DFT results

According to PBEsol+D3(BJ), tetragonal Bi2GeS [I-42d] (remark: doubtful: it includes the strain energy of another functional's geometry) has a formation energy of 0.25 eV/atom.

According to PET-OMat-S (machine-learned potential), Ag2GeSiS4 [Fmm2] has a formation energy of -0.33 eV/atom.

At the r2SCAN meta-GGA level, orthorhombic ordered HgSe0.25Te0.75 [Pmm2] shows a formation energy of -0.21 eV/atom.

At the r2SCAN+SOC level, Ca2AuCuP2 [P-6m2] shows a formation energy of -0.99 eV/atom.

According to PET-OMat-S (machine-learned potential), trigonal Zr2CrN [P-3m1] has a formation energy of -0.65 eV/atom.

At the HSE06 hybrid DFT level, rhombohedral Cd3BeSe4 [R3m] shows a formation energy of -0.71 eV/atom.

According to HSE06 hybrid DFT, orthorhombic ordered PtSi0.25Ge0.75 [Pmm2] has a formation energy of 0.35 eV/atom.

According to DFT (PBEsol), In3GaP2As2 [P3m1] has a formation energy of -0.21 eV/atom.

According to optB86b-vdW, tetragonal PtNi2Si [I4/mcm] has a formation energy of -0.50 eV/atom.

At the r2SCAN meta-GGA level, cubic W3Ir [Pm-3n] shows a formation energy of -0.01 eV/atom.

At the MS1 level, tetragonal SrZnSi2N4 [I-4] shows a formation energy of -0.82 eV/atom.

At the rev-vdW-DF2 level, trigonal WMoSSe3 [P3m1] shows a formation energy of -0.70 eV/atom.

At the DFT-LDA level, orthorhombic TiSi3C4 [Pmm2] shows a formation energy of -0.13 eV/atom.

According to DFT (PBEsol), orthorhombic ordered Ta1.5Nb2.5Pt [Amm2] has a formation energy of -0.22 eV/atom.

At the rMS-RPBEl level, tetragonal ordered Ba0.5Sr0.5Zn [P4/mmm] shows a formation energy of -0.11 eV/atom.

According to MS0, cubic PdSn2 [Fm-3m] has a formation energy of -0.50 eV/atom. Measurements on PdSn2 (I41/acd) find a formation enthalpy of -150 kJ/mol (at 300 K, by direct drop calorimetry).